DFT results

Calculations on K2NaMnO4 (space group P21/m) with r²SCAN+U (remark: without LO-TO splitting) yield a highest-frequency Γ mode without LO–TO splitting of 831 cm⁻¹.
Calculations on Na<sub>2</sub>Se<sub>2</sub>O<sub>7</sub> (space group #2) with DFT (r2SCAN) yield a r2SCAN high-frequency relative permittivity of 2.56.
Calculations on CuAu-ordered In<sub>0.5</sub>Al<sub>0.5</sub>As with hybrid DFT (HSE06) yield a net magnetization of 0.00 μB per atom.
Calculations on Cu<sub>2</sub>Al<sub>2</sub>SeS<sub>3</sub> (space group #5) with hybrid DFT (HSE06) yield a volume per atom of 19.4 Å³/atom.
Calculations on Ni6(P3O10)(P2O7)2 (space group P21/m) with r²SCAN+U (remark: the magnetic order is undecided) yield a net magnetization of 0.32 μB per atom.
With phonons alone in r²SCAN, at 300 K, we obtain for orthorhombic DyNi₂Ga (space group Pmma) a r2SCAN electron mean free path at room temperature, including any spin-orbit correction of 9.2 nm and an intrinsic (phonon-limited) resistivity ρ at room temperature of 15.89 uOhm cm.
With DFT (r2SCAN), we obtain for the (11-20) face of W<sub>5</sub>N<sub>6</sub> (space group #193) a surface energy of 2.80 J m⁻².
With DFT (r2SCAN), we obtain for the (210) surface of Ta3P (space group P42/n) a surface energy of 2.58 J m⁻².
With r²SCAN+rVV10, we obtain for the (11-1) face of Sn<sub>6</sub>S<sub>5</sub> (space group #12) a surface energy of 0.25 J m⁻².
With r²SCAN, Reuss's bound at 300 K, we obtain for ScPdZn (space group #62) a bulk modulus in the Reuss approximation at room temperature from the r2SCAN meta-GGA of 99.5 GPa.
Calculations on the (11-20) surface of Ni2Ga (space group P63/mmc) (no spin) with DFT (r2SCAN) yield an electron work function of 4.91 eV.
With DFT (r2SCAN), we obtain for the (110) face of LiNb<sub>2</sub>O<sub>5</sub> (space group #63) a surface energy of 0.84 J m⁻².
Calculations on HgBeS2 (space group I-42d) with DFT (r2SCAN) yield a lattice thermal conductivity along the a axis at room temperature from the Boltzmann transport equation with r2SCAN of 2.15 W/(m K), a κ<sub>lat</sub>,b (300 K, BTE, r2SCAN) of 2.15 W/(m K), a r2SCAN BTE lattice thermal conductivity along c at room temperature of 1.80 W/(m K), a thermal-conductivity-weighted median phonon mean free path at room temperature from r2SCAN BTE calculations of 18.9 nm, an average LTC at room temperature excluding isotope scattering, from r2SCAN Boltzmann transport calculations of 2.05 W/(m K) and a Γ<sub>4ph</sub>/Γ<sub>total</sub> of heat-carrying phonons at room temperature (r2SCAN, BTE) of 25.3 %.
With an optimally tuned hybrid (PBE-based), we obtain for Na<sub>2</sub>Ti<sub>6</sub>O<sub>13</sub> (space group #12) a calculated direct–fundamental bandgap difference (optimally tuned hybrid functional) of 0.00 eV, a tuned percentage of short-range HF exchange of 23.0 % and a quadratic spread of the Wannier function used to tune the functional of 1.11 Å².
Calculations on BaHgS<sub>2</sub> (space group #26) with TASK yield a calculated offset of the lowest direct gap above the band gap from the TASK meta-GGA of 0.05 eV.
With DFT (r2SCAN), we obtain for LaPt4In (space group F-43m) a volume per atom of 19.1 Å³/atom.
Calculations on the (010) face of BaYCuTe<sub>3</sub> (space group #63) with DFT (r2SCAN) yield a surface energy of 0.47 J m⁻².
Calculations on Sm<sub>3</sub>AlO<sub>6</sub> (space group #36) with DFT (r2SCAN) yield a high-frequency dielectric constant of 3.82, a frequency of the lowest-lying optic mode at the zone centre of 74 cm⁻¹, a maximum zone-center phonon frequency with LO-TO splitting of 779 cm⁻¹ and an average frequency of the IR-active modes of 227 cm⁻¹.
Experimentally, ZrO2 (monoclinic, P21/c) has a smallest direct gap of 5.3 eV (electron energy loss spectroscopy) and a density of 5.89 g/cm³ (298 K). Calculations on anatase-type ZrO<sub>2</sub> with hybrid DFT (HSE06) yield a calculated direct gap E<sub>g</sub>^dir of 5.81 eV, a density of 4.79 g/cm³ and a formation energy with respect to competing phases of 19 meV atom⁻¹.
With hybrid DFT (HSE06), we obtain for MgCrP<sub>2</sub>O<sub>7</sub> (space group #5) (remark: the magnetic order is undecided) a largest atom-resolved magnetic moment of 3.21 μB, a magnetic polarization J of 0.00 T and an E(lowest non-FM order) − E(FM) of -1 meV per magnetic atom.
With Boltzmann equation in r²SCAN+rVV10, we obtain for Ba2La3NdCu2O10 (space group Amm2) (remark: without scattering by spins) a κ<sub>L</sub> anisotropy (max/min) at room temperature from the r²SCAN phonon BTE of 1.15, a κ<sub>lat</sub> along the lowest-conductivity axis (T = 300 K, BTE, r²SCAN) of 3.27 W/(m K) and an average κ<sub>L</sub> at room temperature (BTE, r2SCAN) of 3.48 W/(m K).
With DFT (r2SCAN), we obtain for SrAs<sub>2</sub>S<sub>4</sub> (space group #1) a calculated energy band gap of 1.61 eV.
Calculations on MnVO<sub>4</sub> (space group #74) with r²SCAN+U yield a volume per atom of 10.6 Å³/atom.
With r²SCAN+rVV10, harmonic, we obtain for ordered InAs<sub>0.875</sub>P<sub>0.125</sub> (space group #216) an ω<sub>min</sub> at cell-doubling q-points (r2SCAN, negative if imaginary) of 36 cm⁻¹, a highest q = 0 phonon frequency from the analytic part of the r2SCAN dynamical matrix of 299 cm⁻¹, a r2SCAN wavenumber of the lowest Γ-point optical phonon (negative when imaginary) of 43 cm⁻¹, a mean vibrational frequency from the r²SCAN functional of 154 cm⁻¹, a ZPVE (r²SCAN) of 28.7 meV atom⁻¹ and an upper bound of the lowest-frequency phonon gap divided by its lower bound (r²SCAN including dispersion interactions, 1 without a gap) of 1.1.
With r²SCAN with spin-orbit coupling, by independent particles and with the shift to HSE06's gap, where absorption reaches 1 per μm, we obtain for Tl<sub>2</sub>SnTeSe<sub>4</sub> (space group #140) (gap: HSE06, wavelength: 589, thickness: 500) an absorption onset (α = 1 μm⁻¹) with SOC of 0.70 eV.
With DFT (r2SCAN), we obtain for Ga<sub>2</sub>SiO<sub>5</sub> (space group #58) a K<sub>0</sub> of 144 GPa.
Calculations on PbC<sub>4</sub>O<sub>4</sub> (space group #140) with r²SCAN+rVV10 yield a density of 4.74 g/cm³, a formation energy with respect to competing phases of 340 meV atom⁻¹ and a cohesive energy E<sub>c</sub> of 5.78 eV/atom.
With DD-r²SCANH with spin-orbit coupling, we obtain for Cd2Ge2As3P (space group C2) a calculated energy band gap of 0.75 eV.
With strained cells' stresses (r²SCAN), we obtain for MgCdSi<sub>2</sub>As<sub>4</sub> (space group #82) a longitudinal modulus used as AMSET input of 112 GPa.
With DFT (r2SCAN), we obtain for Ba<sub>2</sub>TaN<sub>3</sub> (space group #15) a volume per atom of 20.3 Å³/atom.
With r²SCAN+rVV10, we obtain for InSe2 (space group P21/c) a formation enthalpy of -0.52 eV/atom.
With DFT (r2SCAN), we obtain for NbGe2 (space group P6222) a root-mean-square band velocity at E<sub>F</sub> of 3.81 10⁵ m/s, a plasma frequency along the a axis of 3.29 eV, a plasma frequency ω<sub>p</sub> along b of 3.29 eV and a plasma energy along the c direction of 3.71 eV.